r2SCAN+rVV10 run on K2PdTe2 in Immm, No. 71 finished: computed band-gap energy = 0.6 eV
hybrid DFT (HSE06) run on AsClF4 in Imm2 finished: computed band-gap energy = 5.7 eV
r2SCAN+U run on CaNiO3 in P6_322, No. 182 finished: computed band-gap energy = 2.0 eV
hybrid DFT (HSE06) run on CsZnInF6 in Imma finished: computed band-gap energy = 5.4 eV
hybrid DFT (HSE06) run on ZnS in P4/nmm, No. 129 finished: computed band-gap energy = 2.9 eV; vs experiment: ZnS (phase not stated): band gap 3.68 eV (300 K, direct)
DFT (r2SCAN) run on SrTa2O6 in R32, No. 155 finished: computed band-gap energy = 2.7 eV; vs experiment: SrTa2O6 (Pnma): band gap 4.4 eV (powder, diffuse-reflection absorption spectroscopy)
hybrid DFT (HSE06) run on K2NiF4-type K2ZnF4 finished: computed band-gap energy = 6.8 eV
DFT (r2SCAN) run on ScSF in P4/nmm finished: computed band-gap energy = 1.1 eV
DFT (r2SCAN) run on orthorhombic BeSiN2 in Pna2_1, No. 33 finished: computed band-gap energy = 5.8 eV
hybrid DFT (HSE06) run on RuSi4P4 in P1 finished: computed band-gap energy = 2.2 eV; vs experiment: band gap 1.9 eV (powder, diffuse reflectance)
DFT-PBE run on WP2 in Cmc2_1, No. 36 finished: computed band-gap energy = 0.0 eV; vs experiment: band gap 0 eV (a metal, no gap)
r2SCAN+rVV10 run on CeSbH in P6_3/mmc, No. 194 finished: computed band-gap energy = 0.4 eV